Computed values

Q: What does DFT-r2SCAN give for orthorhombic As3SSc4 (Cmmm, orthorhombic) (-1% biaxial strain in the (001) plane)?
A: The longest center-to-vertex distance in the Sc coordination polyhedron is 2.705 Å and the ε⊥ (normal to the (001) plane) is 0.595 %.

Task: estimate the DFT-PBEsol result for monoclinic AgAuGa2Se4 (P2/m, monoclinic).
Answer: hole effective mass (harmonic mean over directions) 0.603 mₑ, GH 4.58 GPa, polycrystalline Young's modulus (Hill) 11.70 GPa, maximum phonon frequency at Γ (simulation cell) 280.0 1/cm, mixing enthalpy with respect to P42/m AuGaSe2 and P42/m AgGaSe2 0.967 meV per atom and isotropic Poisson ratio (VRH) 0.276

Q: What does DFT-PBEsol give for tetragonal BaSi3Zn (I4mm, tetragonal) (remark: doubtful)?
A: The unscreened plasma frequency along c is 2.442 eV and the out-of-plane (c-axis) ρλ product is 52.36 10⁻¹⁶ Ω m².

Task: estimate the PBEsol+SOC result for rhombohedral Al3CuTi2 (R-3m, rhombohedral) (+0.75% biaxial strain in the (11-20) plane).
Answer: electronic DOS in a window of about ±0.2 eV centered on the Fermi energy 0.967 states/eV per atom, highest spin moment of any atom 0.192 μB and largest absolute orbital contribution to an atom's magnetic moment 0.003 μB

Q: What does DFT-r2SCAN give for orthorhombic Hf4N (Cmmm, orthorhombic)?
A: The formation energy from the elements is -0.81 eV atom⁻¹.

Q: What does MACE-MPA-0 (machine-learned potential) give for tetragonal Ga3Mg2SiY6 (I4mm, tetragonal) (-2.4% biaxial strain in the (001) plane)?
A: The lowest zone-center optical phonon frequency (negative if imaginary) is 59.65 1/cm.

Q: What does BEEF-vdW give for tetragonal SSe2TeZn4 (I-42m, tetragonal)?
A: The B0 is 53 GPa.

Task: estimate the HSE12s result for tetragonal Na2O4Te (I-42m, tetragonal).
Answer: theoretical bandgap energy 5.08 eV

Q: What does DFT (LDA) give for ZrV3P2 (I4mm)?
A: The electronic DOS in a window of about ±0.2 eV centered on the Fermi energy is 0.857 states/eV per atom.

Task: estimate the DFT-PBEsol result for BaSeO3 (P21/m).
Answer: atomic volume 17.0 A^3/atom

Task: estimate the DFT-r2SCAN result for Li2SrPbBi2 (P-3m1).
Answer: electron band mass 0.08 mₑ

Task: estimate the r2SCAN+rVV10 result for TlCu3O2 (P2).
Answer: formation energy from the elements -0.50 eV atom⁻¹

When O2Sr (I4/mmm) is measured, the volume is 13.76 Å³/atom (diffraction).
Task: estimate the DFT-PBEsol result for monoclinic O2Sr (C2/c, monoclinic).
Answer: atomic volume 14.8 A^3/atom

Q: What does DFT-r2SCAN give for LuMgNO (P4/mmm)?
A: The atomic volume is 11.9 A^3/atom.

Task: estimate the PET-OMat-S (machine-learned potential) result for tetragonal AlMnSi (I4/mmm, tetragonal).
Answer: lowest zone-center optical phonon frequency (negative if imaginary) 122.3 1/cm

Task: estimate the DFT-PBEsol result for NbMo (Imma).
Answer: electronic DOS in a window of about ±0.4 eV centered on the Fermi energy 0.692 states/eV per atom and maximum phonon frequency at Γ (simulation cell) 260.1 1/cm

Q: What does HSE06+D3(BJ) give for trigonal HfPbSe3Te (P3m1, trigonal) (+1.6% biaxial strain in the (0001) plane)?
A: The atomic volume is 26.5 A^3/atom.

Task: estimate the DFT-r2SCAN result for Zr2AlIn (Pmmm).
Answer: atomic volume 20.6 A^3/atom

Q: What does DFT-HSE06 give for triclinic AlAs4Ga4InN2 (P1, triclinic)?
A: The theoretical bandgap energy is 0.00 eV.

Task: estimate the DFT-PBEsol result for cubic Be3Se4Zn (P-43m, cubic).
Answer: lowest zone-center optical phonon frequency (negative if imaginary) 100.3 1/cm

Task: estimate the SOGGA result for rhombohedral CaGa6Li3Ru2 (R3m, rhombohedral).
Answer: electronic DOS in a window of about ±0.4 eV centered on the Fermi energy 0.417 states/eV per atom and mixing enthalpy with respect to R-3m Ca2RuGa3 and R-3m Li2RuGa3 2.787 meV per atom

Q: What does DFT-HSE06 give for SrAgSn (Imm2)?
A: The theoretical bandgap energy is 0.00 eV.

Q: What does GFN1-xTB (tight binding) give for Ga2AlP3 (I-4m2) (+3% biaxial strain in the (001) plane, other dimensions held)?
A: The strain energy is 18.00 meV per atom and the average of the two in-plane principal stresses (tension taken as positive) is 4.057 GPa.

In the lab, unstrained PSi (Cmc21) shows a band gap of 1.71 eV.
Task: estimate the HSE06+D3(BJ) result for trigonal PSi (P-3m1, trigonal) (-0.5% biaxial strain in the (0001) plane).
Answer: theoretical bandgap energy 1.05 eV